First-principles data

Al2Cd5 [I4/mmm, #139], at 2.5 GPa | DFT (PBEsol) | cell volume per atom: 19.8 Å³ per atom
WCo4NiSi9 [R3m], -3.6% uniaxial strain along [1-100] | MACE-MPA-0 (machine-learned potential) | cell volume per atom: 13.2 Å³ per atom
Ag2SnSe2Te [Cmc21] | DFT (PBEsol) | cell volume per atom: 28.6 Å³ per atom
MnP-type GeNi, +1% biaxial strain in the (001) plane | DFT (PBEsol) | cell volume per atom: 13.2 Å³ per atom; vs expt.: unstrained GeNi (Pnma): volume 13.40 Å³/atom (diffraction)
IrSn2 [I4/mcm, #140] | r2SCAN meta-GGA | cell volume per atom: 19.9 Å³ per atom; vs expt.: IrSn2 (Fm-3m): volume 21.22 Å³/atom (diffraction)
Kr [P6_3/mmc, #194], at 8 GPa | DFT-LDA | cell volume per atom: 26.4 Å³ per atom
Ga3MgNi4 [R-3m, #166] | PET-OMat-S (machine-learned potential) | cell volume per atom: 12.7 Å³ per atom
RhC6N6H3 [P-31m, #162], +1.2% biaxial strain in the (0001) plane | PET-OMat-S (machine-learned potential) | cell volume per atom: 14.1 Å³ per atom
MoO6Pb3 [C2/m, #12], -2% biaxial strain in the (001) plane | HSE06 hybrid DFT | cell volume per atom: 15.2 Å³ per atom
Al4B3P3As4 [R3m] | DFT (PBEsol) | cell volume per atom: 17.8 Å³ per atom
Co8Fe2Nb [C2/m, #12] | DFT (PBEsol) | cell volume per atom: 11.0 Å³ per atom
BiNS2F6 [Cmmm] | HSE06+D3 | cell volume per atom: 18.5 Å³ per atom
As2CuNa2Ni [P-6m2, #187] | MACE-MPA-0 (machine-learned potential) | cell volume per atom: 20.8 Å³ per atom
C3Ge4Si5 [P3m1, #156] | GFN1-xTB (tight binding) | cell volume per atom: 17.3 Å³ per atom
ordered Sc0.8Al0.2N [I4/m, #87] | MACE-MPA-0 (machine-learned potential) | cell volume per atom: 10.9 Å³ per atom
YInS3 [Cmc21] | DFT-LDA | cell volume per atom: 24.4 Å³ per atom